First-principles data

[PBE+D3(BJ)] WCrO6 in Pm (remark: without LO-TO splitting): highest-frequency Γ mode without LO–TO splitting = 1031 cm⁻¹
[DFT-PBEsol] SnTe2Zn in No. 8 (remark: without LO-TO splitting): highest-frequency Γ mode without LO–TO splitting = 148 cm⁻¹
[PET-OMAD-S (machine-learned potential)] CdSeTeZn in No. 156, +2.4% strain along [11-20], no Poisson relaxation (remark: without LO-TO splitting): highest-frequency Γ mode without LO–TO splitting = 178 cm⁻¹
[revPBE+D3(BJ)-ATM] InN2Sc in No. 156, biaxially strained by -3% in the (0001) plane (remark: without LO-TO splitting): highest-frequency Γ mode without LO–TO splitting = 595 cm⁻¹
[PET-MAD-S 1.6 (machine-learned potential)] lanthanum yttrium oxide (LaYO3) in No. 156, (0001) plane strained biaxially by +3%, remaining dimensions unchanged (remark: without LO-TO splitting): highest-frequency Γ mode without LO–TO splitting = 471 cm⁻¹
[DFT (r2SCAN)] rutile TiO2 in P42/mnm, +1.5% biaxial strain in the (001) plane (remark: without LO-TO splitting): highest-frequency Γ mode without LO–TO splitting = 785 cm⁻¹ [measured: unstrained TiO2 (rutile, P42/mnm): highest zone-centre phonon 826 cm⁻¹ (single crystal, B2g mode)]
[DFT-PBE] t-lanthanum niobate (remark: without LO-TO splitting): highest-frequency Γ mode without LO–TO splitting = 783 cm⁻¹ [measured: LaNbO4 (monoclinic fergusonite, C2/c): highest zone-centre phonon 803.4 cm⁻¹ (powder, 300 K, Raman spectroscopy)]
[DFT (LDA)] NiRu2 in No. 71 (remark: without LO-TO splitting): highest-frequency Γ mode without LO–TO splitting = 264 cm⁻¹
[DFT-PBE] wurtzite boron phosphide in No. 186 (remark: without LO-TO splitting): highest-frequency Γ mode without LO–TO splitting = 796 cm⁻¹ [measured: BP (zinc blende, F-43m): highest zone-centre phonon 794 cm⁻¹ (300 K, Raman scattering)]
[DFT-PBEsol] niobium carbide (NbC) in No. 194, at the lattice parameters of NbN (remark: without LO-TO splitting): highest-frequency Γ mode without LO–TO splitting = 637 cm⁻¹
[MACE-MPA-0 (machine-learned potential)] Cu2Ru3 in No. 164 (remark: without LO-TO splitting): highest-frequency Γ mode without LO–TO splitting = 259 cm⁻¹
[DFT-PBE] Mg3SSe2 in No. 156, -1.5% strain along [11-20], no Poisson relaxation (remark: without LO-TO splitting): highest-frequency Γ mode without LO–TO splitting = 356 cm⁻¹
[DFT (r2SCAN)] KCdSb in P4/nmm, -1% biaxial strain in the (001) plane (remark: without LO-TO splitting): highest-frequency Γ mode without LO–TO splitting = 150 cm⁻¹
[MACE-MPA-0 (machine-learned potential)] BaPTe3 in No. 14 (remark: without LO-TO splitting): highest-frequency Γ mode without LO–TO splitting = 382 cm⁻¹
[MACE-MPA-0 (machine-learned potential)] C6Nb5 in No. 193 (remark: without LO-TO splitting): highest-frequency Γ mode without LO–TO splitting = 616 cm⁻¹
[DFT-PBEsol] cubic barium chloride in No. 225, +1% uniaxial deformation along [001] (remark: without LO-TO splitting): highest-frequency Γ mode without LO–TO splitting = 164 cm⁻¹
[DFT-PBEsol] zirconium titanate (ZrTiO4) in No. 115, 5 GPa (remark: without LO-TO splitting): highest-frequency Γ mode without LO–TO splitting = 692 cm⁻¹ [measured: ZrTiO4 (zirconium titanate, Zr/Ti disordered, Pbcn) at ambient pressure: highest zone-centre phonon 790 cm⁻¹ (powder, Raman spectroscopy)]
[DFT (r2SCAN)] SnHfSSe3, sheet (remark: without LO-TO splitting): highest-frequency Γ mode without LO–TO splitting = 305 cm⁻¹
[MACE-MPA-0 (machine-learned potential)] NbO6SbSr2 in No. 25 (remark: doubtful: it relaxed to a cell whose proportions differ from the given one's by over 8%; without LO-TO splitting): highest-frequency Γ mode without LO–TO splitting = 716 cm⁻¹
[PET-OMat-S (machine-learned potential)] CGe2Si7 in No. 160 (remark: without LO-TO splitting): highest-frequency Γ mode without LO–TO splitting = 730 cm⁻¹
[optB88-vdW] AlAs2Ga2P in No. 119 (remark: without LO-TO splitting): highest-frequency Γ mode without LO–TO splitting = 380 cm⁻¹
[MACE-MPA-0+D3(BJ) (machine-learned potential)] AlB7P8 in No. 42 (remark: without LO-TO splitting): highest-frequency Γ mode without LO–TO splitting = 889 cm⁻¹
[DFT-PBE] tungsten mononitride (WN) in No. 186 (remark: without LO-TO splitting): highest-frequency Γ mode without LO–TO splitting = 699 cm⁻¹
[DFT-PBEsol] CdO2Zn in No. 115, +1.5% uniaxial deformation along [100] (remark: without LO-TO splitting): highest-frequency Γ mode without LO–TO splitting = 488 cm⁻¹
[PET-OMat-S (machine-learned potential)] Ag3AuCl4 in No. 139 (remark: without LO-TO splitting): highest-frequency Γ mode without LO–TO splitting = 174 cm⁻¹
[SevenNet-0 (machine-learned potential)] ZrVMn in Imma (remark: without LO-TO splitting): highest-frequency Γ mode without LO–TO splitting = 256 cm⁻¹
[DFT-PBEsol] 2H-silicon carbide, +2.25% shear, axes [1-100] and [0001] (remark: without LO-TO splitting): highest-frequency Γ mode without LO–TO splitting = 826 cm⁻¹ [measured: unstrained SiC (3-layer polytype, F-43m): highest zone-centre phonon 795 cm⁻¹ (Raman)]
[GFN1-xTB (tight binding)] AlAs3Ga2 in No. 44 (remark: without LO-TO splitting): highest-frequency Γ mode without LO–TO splitting = 325 cm⁻¹
[DFT-PBEsol] CoFeN2 in P-4m2, +2.4% biaxial strain in the (001) plane, other dimensions held (remark: without LO-TO splitting): highest-frequency Γ mode without LO–TO splitting = 632 cm⁻¹
[DFT (LDA)] HgSe2Sn in No. 115 (remark: without LO-TO splitting): highest-frequency Γ mode without LO–TO splitting = 144 cm⁻¹
[DFT-PBE] cubic perovskite CaNbO3 (remark: without LO-TO splitting): highest-frequency Γ mode without LO–TO splitting = 625 cm⁻¹
[DFT-PBE] MoReS4, 2D form, uniaxial strain of +1% parallel to the shortest primitive vector (remark: without LO-TO splitting): highest-frequency Γ mode without LO–TO splitting = 410 cm⁻¹